DFT results

Crystal	Symmetry	System	Functional	Volume per atom [Å^3/atom]	observed
ordered Ga0.75Al0.25As	R3m	uniaxial strain ∥ [1-100]: +2%	GFN1-xTB (tight binding)	24	-
CdZnSSe	P3m1	-	rSCAN	24	-
TiIr3O8	P2/m	-	vdW-DF2	12	-
ordered InSb0.2As0.8	R3m	-	MACE-MPA-0 (machine-learned potential)	31	-
FeGa3	P42/mnm	-1% equibiaxial strain in (001)	PBE	16	unstrained FeGa3 (P42/mnm): volume 16.07 Å³/atom (diffraction)
Cd4SSe2Te	Pm	uniaxial strain ∥ [010]: +1.5%	Stillinger-Weber (force field)	29	-
MoReP2Cl2	P-6m2	under 1 GPa	PBE+D3(BJ)	16	-
HfMoO5	Pmn21	-1.2% uniaxial strain along [010]	PBE	14	-
Al4PAs2Sb	Pmm2	+1% equibiaxial strain in (001)	PET-OMat-S (machine-learned potential)	25	-
MgSiN2	P3m1	-	PBE	11	-
Pt2Mo-type VNi2	Immm	uniaxial strain ∥ [100]: +2%	PBEsol	11	unstrained VNi2 (Immm): volume 11.57 Å³/atom (diffraction)
InGaNAs	Pm	+0.5% equibiaxial strain in (001)	PBE	20	-